LaAl6 [P4/nbm] by PBE+D3(BJ) (remark: doubtful: it includes the strain energy of another functional's geometry) -> ΔEf -0.18 eV atom⁻¹
ScYAl2O6 [R32] by PBEsol -> ΔEf -3.36 eV atom⁻¹
lead scandium niobate [Pmm2, No. 25] by WC (remark: doubtful: it includes the strain energy of another functional's geometry) -> ΔEf -2.50 eV atom⁻¹
AlN₄Sc₂Y [P1, No. 1] by LAK (remark: doubtful: it includes the strain energy of another functional's geometry) -> ΔEf -1.68 eV atom⁻¹
spinel zinc thioaluminate by PBEsol -> ΔEf -1.07 eV atom⁻¹
RuCoIr2Si8 [P2/m] by PBEsol (remark: doubtful: it includes the strain energy of another functional's geometry) -> ΔEf -0.47 eV atom⁻¹
Sn5SeTe4 [C2/m] by PET-OMat-S (machine-learned potential) -> ΔEf -0.32 eV atom⁻¹
Al₈Cu₄Lu [I4/mmm, No. 139] by PBE -> ΔEf -0.29 eV atom⁻¹
AlCNbTi [P6̄m2, No. 187] by LAK (remark: doubtful: it includes the strain energy of another functional's geometry) -> ΔEf -0.67 eV atom⁻¹
dyscrasite (Ag₃Sb) [Pmm2, No. 25] by r2SCAN -> ΔEf 0.11 eV atom⁻¹; vs experiment: formation enthalpy -0.5199 kJ/mol (powder, EMF)
AlGaIn₂O₆ [R3, No. 146] by vdW-DF -> ΔEf -2.01 eV atom⁻¹
Br₆Cs₂PbSn [P4/mmm, No. 123] by PBE -> ΔEf -1.35 eV atom⁻¹